DFT results

compound; symmetry; case; functional; theoretical band gap [eV]; expt.
B2NAs; No. 187; -; LDA (VWN); 0.00; -
tetragonal barium peroxide; -; +0.8% biaxial strain in the (100) plane; PBE0@PBE; 4.67; -
Sb2CO5; Imm2; -; DFT-LDA; 0.96; -
LuInAl2As4; No. 123; on the lattice of ScInAl2As4; DFT (PBE); 0.00; -
K2Sn2PSb; No. 156; -; GW (G₀W₀@PBE); 0.42; -
IrCu2; No. 139; -1% biaxial strain in the (110) plane; AM05; 0.00; -
SrPbZrNbO6; No. 99; at 5 GPa; DFT (r2SCAN); 0.00; -
ordered Ga0.5Al0.5N; No. 156; -2.4% biaxial strain in the (0001) plane; DFT-LDA; 2.77; -
Ta4InTe4Se4; No. 216; -; DFT (r2SCAN); 0.00; -
Cu; Fm-3m; -; MS2; 0.00; band gap 0 eV (a metal, no gap)
InAl5Sb6; No. 21; +1.2% uniaxial strain along [100]; DFT (PBE); 1.09; -
cubic LaAlO3; Pm-3m; +1% biaxial strain in the (111) plane; GW (G₀W₀@PBE); 4.72; unstrained LaAlO3 (perovskite): band gap 5.6 eV (d-state bandgap)
CsGeClI2; Pmmm; -; PW91; 1.85; -
InGaAlAs3; No. 156; -; B3LYP; 0.94; -
LaYTa2O8; No. 5; +0.75% biaxial strain in the (001) plane; DFT (r2SCAN); 4.64; -
NbW3Se8; No. 6; -; DFT (r2SCAN); 0.00; -